Calculated properties

formula	symmetry	system	functional	remark	result	experimental value
hexagonal RhB	-	neutral C_i center, 32-atom cell, B-rich growth conditions	PET-OMat-S (machine-learned potential)	-	formation energy 4.0 eV	-
Hf2PtCu	P4/mmm	(110) surface, t_film = 4.7 Å	RPBE	doubtful: it includes the strain energy of another functional's geometry	surface energy 1.5 J/m2	-
zinc-blende SnGe	-	-	PBEsol	-	lattice constant a 6.109 Å; density 5.574 g/cm³; mean distance to the nearest neighbour 2.645 Å; shortest distance between two atoms other than H 2.645 Å	-
CoPtPdNi	P4mm	-	PBEsol	-	magnetic moment 0.8 μB/atom	-
HfPtSi	Pnma	(010) surface, t_film = 5.8 Å	PBEsol	-	surface energy 2.5 J/m2	-
ThB12	Fm-3m	-	rVV10	doubtful: it includes the strain energy of another functional's geometry	formation energy -0.2 eV/atom	-
NiAs-type PtSb	-	-	PBE	-	lattice constant a 4.221 Å; lattice constant c 5.548 Å	a = 4.14, c = 5.48 Å (NiAs type (B8))
rock-salt ScN	Fm-3m	(001) surface, t_film = 4.5 Å	PBEsol	doubtful: it includes the strain energy of another functional's geometry	surface energy 1.4 J/m2	-
ZrMoTe8	P422	(100) surface, t_film = 6.5 Å	PBEsol	-	mean distance to the nearest neighbour 2.813 Å; distance between the film's outermost nuclei 4.343 Å; shortest distance between two atoms 2.785 Å	-
2H-WSSe	P63mc	-	LDA	-	electron effective mass 0.46 m_e	-
ZB GaAs	-	(110) surface, t_film = 6.1 Å	PBE	-	surface energy 0.6 J/m2	surface energy = 0.86 J/m² (zinc-blende, (110) face)
K3B2TaNb2O12	Amm2	-	r²SCAN	-	volume 13 Å³/atom	-
In2AlP2As	P3m1	(11-20) surface, t_film = 6.2 Å	PET-OMAD-S (machine-learned potential)	-	surface energy 0.7 J/m2	-
SnO2	-	P_O center in a sheet, P doping level: 7.14%	PBEsol	doubtful	electron affinity 6.7 eV	-
YSc2Al2N5	R3m	-	rSCAN	doubtful: it includes the strain energy of another functional's geometry	formation energy -1.7 eV/atom	-
SiGe3N4O2	P1	-	RPBE	doubtful	hole mass (harmonic mean over directions) 2.333 m_e	-
MgTa2O6	P42/mnm	-	PBEsol	-	lattice constant a 4.733 Å; lattice constant c 9.187 Å; density 7.780 g/cm³; mean distance to the nearest neighbour 1.992 Å; shortest distance between two atoms 1.976 Å	a = 4.714, c = 9.204 Å (300 K, powder X-ray diffraction)
Bi2Sb2SeTe5	Pm	sheet, 1 layer	PET-OMat-S+D3(BJ) (machine-learned potential)	-	cleavage energy 0.4 J/m2	-
AlNi	P4/mmm	-	EAM (force field)	doubtful: the cell and its end members may not have kept one structure	energy of mixing from Al and Ni in the Fm-3m structure -605.9 meV/atom	-
In3GaTeSe3	P3m1	neutral V_In center (site 1 of 3), periodic cell with 32 atoms	optB88-vdW	doubtful	net spin moment of the cell 0.161 μB; largest spin moment on one atom 0.012 μB	-
CuSe2	Pa-3	neutral V_Se center, periodic cell with 24 atoms	PBEsol	-	mean outward shift of the defect site's first shell of neighbours 0.092 Å; largest shift of a host atom 0.137 Å	-
zinc-blende GaP	F-43m	(110) surface, t_film = 9.6 Å	PBE+D3(BJ)	-	electron affinity 4.3 eV	electron affinity = 3.45 eV (single crystal, (110) face, cleaved surface, approximate preliminary value, photoemission)
sillimanite (Al2SiO5)	-	Cd_Al center (6-fold site), 1 out of 8	PBEsol	doubtful	net spin moment of the cell 0.473 μB; largest spin moment on one atom 0.078 μB	-
YBiAlGaO6	R3	-	PBEsol	-	electron effective mass 0.48 m_e	-
SnGe5N8	R-3m	C_N center (next to 4 Ge), 1 out of 16	PBE	doubtful	net spin moment of the cell 0.375 μB; largest spin moment on one atom 0.070 μB	-
Li2Sn5	P4/mbm	(100) surface, t_film = 10.2 Å	RPBE	doubtful: it includes the strain energy of another functional's geometry	surface energy 0.4 J/m2	-
gamma-PtBi2	-	Ge_Bi center (site 2 of 3), 1 out of 18	WC	-	density of states within about 0.4 eV of the Fermi level 0.415 states/eV per atom	-
MgCdZnO3	Cm	(11-20) biaxial strain, ε∥ = +1%	PBEsol	-	lattice constant a 5.421 Å; lattice constant b 3.072 Å; lattice constant c 7.781 Å	-
YBiAl2O6	R32	Ti_Y center, 1 out of 4	PBE	doubtful	net spin moment of the cell 0.999 μB	-
YSc4N5	I4/m	(110) surface, t_film = 20.4 Å	PBE	doubtful: it includes the strain energy of another functional's geometry	surface energy 1.8 J/m2	-
theta-Al2O3	-	(100) surface, t_film = 11.6 Å	WC	-	ionization potential 7.1 eV	-
Zn7InS8	Cm	closely spaced impurity pair	PBEsol	-	shortest distance between the two In atoms 3.956 Å	-